First-principles data

Within rev-vdW-DF2, the neutral point defect Va_Mg in MgAlB4 [Immm] (24-atom supercell, elemental reference states) is found to have an E_f of 2.04 eV.
Within PBE, Rh2S3 [R-3c] is found to have a unit-cell parameter a of 6.003 Å and a lattice parameter c of 15.88 Å.
The point defect Mo_W in NbWSe4 [P-6m2] (substituted fraction x = 1/4) was studied in MACE-MPA-0 (machine-learned potential) (remark: doubtful: it includes the strain energy of another functional's geometry), where its substitution energy E_sub equals -0.32 eV.
Within vdW-DF-cx, wurtzite GaN(10-10) surface [P63mc] (5.5 Å thick layer) is found to have an electron affinity of 3.73 eV. In the lab, it shows an electron affinity of 4.06 eV ((10-10) face, scanning tunnelling spectroscopy in vacuum).
The point defect Bi_Ge (next to 4 Si) in Si3Ge2Sn [P3m1] (+1% biaxial strain in the (0001) plane (indexed on the ordered cell), 1 in 8) was studied in PBEsol, where its unit-cell parameter a equals 4.066 Å, its lattice parameter c equals 9.930 Å, its average distance from the dopant site to its 4 nearest neighbors equals 2.680 Å and its ΔV/V (per-atom volumes) equals 1.217 %.
BaSr2Ti3O9 [P-3m1] was studied in rigid-ion Morse (force field), where its isotropic shear modulus μ (Hill approximation) equals 92.46 GPa, its Young's modulus E in the Hill approximation equals 234.0 GPa, its highest phonon frequency at q = 0 for the cell used in the calculation equals 787.8 1/cm, its mixing energy relative to BaTiO3 and SrTiO3 in the Pm-3m structure equals 3.460 meV/atom, its Poisson's ratio (Hill) equals 0.266 and its polycrystalline P-wave velocity equals 7.332 km s⁻¹.
WCr2P3 [P-6m2] was studied in PBEsol, where its density of states within about 0.4 eV of the Fermi energy equals 0.547 states/eV per atom.
Within rev-vdW-DF2, Sn3PtSe8 [C2/m] is found to have an average spacing between neighboring layers of 5.919 Å.
The neutral point defect Va_Se (site 5 of 5) in Zn6SSe5 [P3m1] (36-atom supercell, elemental reference states) was studied in PBE+D3(BJ) (remark: doubtful: it includes the strain energy of another functional's geometry), where its E_f equals 3.31 eV.
Ta3WMo2(0 1 0) surface [Amm2] (8.0 Å thick layer) was studied in r2SCAN, where its E_vac − EF equals 3.88 eV.
In4Al4P4SbAs3 [Cm] was studied in B3LYP, where its calculated electronic band gap equals 1.77 eV.
Ga4Sb3As [P-43m] was studied in PET-OMat-S (machine-learned potential), where its atomic volume equals 28.4 Å^3/atom.
Within PBEsol, the (010) surface of SrSnS2 [P21/c] (5.8 Å film) is found to have an electron affinity of 2.31 eV.
Al2AsSb [R3m] was studied in PBEsol, where its atomic volume equals 26.0 Å^3/atom.
Within PET-OMat-S (machine-learned potential), TaVN(1 0 0) surface [P4/nmm] (6.1 Å thick layer) is found to have a surface energy per unit area of 2.72 J m-2.
Within PBEsol, Cd2ZnSTe2(11-20) surface [P3m1] (8.6 Å thick layer) is found to have a surface energy per unit area of 0.28 J m-2.
The point defect Bi_Te (next to 2 Cd, 1 Mg and 1 Zn) in MgCd2ZnTe4 [Amm2] (substituted fraction x = 1/16) was studied in r2SCAN (remark: doubtful: the moment doesn't fit the electron count, so bands are partly filled on this k-mesh), where its cell spin magnetic moment equals 0.752 Bohr magnetons and its max. atomic spin moment ms equals 0.135 Bohr magnetons.
PbSbAsO6 [P312] was studied in LAK, where its atomic volume equals 14.0 Å^3/atom.
Within HSE06@PBE, Cs3HBr2(11-20) surface [P-6m2] (7.3 Å thick layer) is found to have an electron affinity of 1.09 eV.
wurtzite MgTe was studied in LDA, where its calculated electronic band gap equals 2.15 eV. Measurements on MgTe (P63mc) find a band gap of 3.49 eV (β, wurtzite, direct).
Within PBEsol, the point defect Fe_Cu (site 1 of 5) in Cu7Zn [P2/m] (substituted fraction x = 1/28) is found to have a unit-cell parameter a of 4.387 Å, a b-axis length of 2.546 Å, a lattice parameter c of 8.408 Å, an average distance from the dopant site to its 12 nearest neighbors of 2.541 Å and a ΔV/V (per-atom volumes) of -0.002 %.
BP(11-20) surface [R-3m] (8.1 Å thick layer) was studied in PBE, where its electron affinity equals 5.04 eV.
Within PBE, InAl3N4 [P3m1] is found to have a unit-cell parameter a of 3.228 Å and a lattice parameter c of 10.55 Å.
w-AlN(10-10) surface (5.4 Å thick layer) was studied in LDA, where its ionization potential (IP) equals 5.94 eV. Measurements on AlN (P63mc) find an ionisation energy of 9.5 eV (air-exposed epitaxial film, unchanged after sputter and anneal, synchrotron ARUPS).